First-principles data

| formula | symmetry | system | lab value | functional | remark | result |
|---|---|---|---|---|---|---|
| PbCoNb | F-43m | - | - | PBE | without LO-TO splitting | highest optical phonon frequency at Γ 232 cm^-1 |
| Sr2TiFeO6 | Fm-3m | - | - | PBEsol | - | D(E) averaged from about 0.2 eV below to about 0.2 eV above EF 0.312 states/eV per atom; spin polarization near the Fermi level -99.63 %; maximum local spin moment 1.528 μ_B |
| VNb4N5 | I4/mmm | - | - | PET-OMat-S (machine-learned potential) | - | V/N 10.7 A^3/atom |
| wurtzite gallium(III) nitride | P63mc | - | band gap = 3.4 eV (wurtzite, optical) | r2SCAN0 | - | theoretical bandgap energy 3.94 eV |
| Ti5CN4 | I4/m | - | - | PBEsol | - | D(E) averaged from about 0.2 eV below to about 0.2 eV above EF 0.382 states/eV per atom |
| K4SnS4 | P-43m | - | - | PET-MAD-S 1.6 (machine-learned potential) | - | polycrystalline longitudinal elastic wave velocity vl 3.769 km/s; polycrystalline shear wave velocity 2.140 km/s; Debye temperature (elastic) 227.0 K |
| NiRe2Na2O7 | Cmcm | - | - | PBE+U | - | net magnetic moment μ 0.00 Bohr magnetons per atom |
| MoNbS2Se2 | P3m1 | - | - | PBE+D3(BJ) | - | formation energy from the elements -0.91 eV per atom |
| ordered Ta0.5Nb0.5As0.5P0.5 | Imm2 | - | - | PBE | - | D(E) averaged from about 0.2 eV below to about 0.2 eV above EF 0.143 states/eV per atom |
| ordered In0.5Ga0.5AlO3 | Cm | - | - | MACE-MPA-0 (machine-learned potential) | - | bulk modulus B0 150 GPa |
| SnSe | - | sheet, on the lattice of GeSe | - | HSE03 | - | CBM depth below vacuum 3.02 eV |
| BiNaSe2 | Fd-3m | - | - | r2SCAN | doubtful: it includes the strain energy of another functional's geometry | formation energy from the elements -0.86 eV per atom |
| AlB2N3 | Amm2 | - | - | HSE06@PBE | - | theoretical bandgap energy 4.48 eV |
| ordered NaCl0.5Br0.5 | R-3m | +1% (10-10) biaxial strain | - | PBE | - | V/N 25.4 A^3/atom |
| ScLaMgO4 | I4mm | with the lattice vectors of MgLaLuO4 | - | r2SCAN | - | theoretical min. direct gap 3.251 eV |
| AlGaYN3 | Imm2 | - | - | revPBE | - | V/N 11.3 A^3/atom |
| Sc3TaO7 | C2221 | +2% biaxial strain in the (001) plane | - | PBE | - | V/N 12.3 A^3/atom |
| fluorite-type stannic oxide | - | - | SnO2 (P42/mnm): shear modulus = 101.8 GPa (single crystal, average of measured elastic constants), Young's modulus = 233 GPa, Poisson's ratio = 0.29 (298 K) | PBE | - | arithmetic mean of the Voigt and Reuss shear moduli 55.47 GPa; Young's modulus E in the Hill approximation 151.4 GPa; second-order elastic constant C11 468.0 GPa; second-order elastic constant C12 45.62 GPa; second-order elastic constant C44 12.00 GPa; Poisson's ratio (Voigt–Reuss–Hill average) 0.365 |
| tungsten mononitride | P63mc | under 8 GPa | - | PBE | without LO-TO splitting | highest optical phonon frequency at Γ 729 cm^-1 |
| TaNb2TiO8 | Pm | - | - | PBE | - | lattice parameter a 4.856 Å; b-axis length 2.973 Å; unit-cell edge length c 9.734 Å; crystal density 6.412 g/cm3; ⟨dNN⟩ 1.994 Å; lattice parameter β (conventional cell) 90.82 deg |
| layered perovskite MoSr2O4 | - | -1.5% (001) biaxial strain | unstrained MoSr2O4 (K2MgF4 type, I4/mmm): a = 3.92, c = 12.84 Å | PBEsol | - | lattice parameter a 3.821 Å; unit-cell edge length c 12.97 Å; crystal density 5.878 g/cm3; ⟨dNN⟩ 2.116 Å; minimum first-shell distance around Mo 1.910 Å; longest Mo–neighbour distance in the first coordination sphere 2.117 Å |
| NbV2TiO8 | C2/m | - | - | r2SCAN | doubtful: it includes the strain energy of another functional's geometry | formation energy from the elements -2.91 eV per atom |
| NbAlCa3O7 | I4mm | - | - | PBEsol | - | V/N 12.1 A^3/atom |
| Ge3Sb4 | P63/m | - | - | r2SCAN+D3(BJ) | doubtful: it includes the strain energy of another functional's geometry | formation energy from the elements 0.35 eV per atom |
| CuCsI3 | P63/mmc | - | - | PBE | - | D(E) averaged from about 0.2 eV below to about 0.2 eV above EF 0.979 states/eV per atom |
| ordered Ge0.5Sn0.5O2 | Cmmm | +1.5% uniaxial deformation along [010] | - | rigid-ion Morse (force field) | - | energy difference ΔE with respect to the unstrained lattice 3.245 meV per atom; uniaxial normal stress (compression negative) 6.457 GPa |
| Nb3TaO8 | C222 | +2% biaxial strain in the (100) plane | - | revPBE | - | theoretical bandgap energy 0.00 eV |
| 21R-SiC | R3m | +1.5% biaxial strain in the (11-20) plane, other dimensions held | - | EDIP (force field) | - | energy difference ΔE with respect to the unstrained lattice 8.068 meV per atom; average of the two in-plane principal stresses (tension taken as positive) 8.161 GPa |
| CuFe7C2 | P4/mmm | - | - | PET-OMat-S (machine-learned potential) | - | bulk modulus B0 195 GPa |
| Zn2ScSe3F | P-6m2 | under 2 GPa | - | rev-vdW-DF2 | - | theoretical bandgap energy 0.94 eV |
| W3MoS8 | P-6m2 | at 3 GPa | - | GFN1-xTB (tight binding) | - | average electron effective mass 0.95 m₀ |
| SnGe | P63mc | - | - | PBEsol | - | V/N 28.5 A^3/atom |